With GGA-PBE, we obtain for Mg5PdO4 (R-3m, rhombohedral) a calculated VBM–CBM gap of 0.0 eV.
Calculations on Bi2MgO6 (P42/mnm) with HSE06 with spin-orbit coupling yield a calculated VBM–CBM gap of 1.1 eV. Experiment gives it an optical gap of 1.8 eV (at an unstated temperature, on a degenerate n-type polycrystal).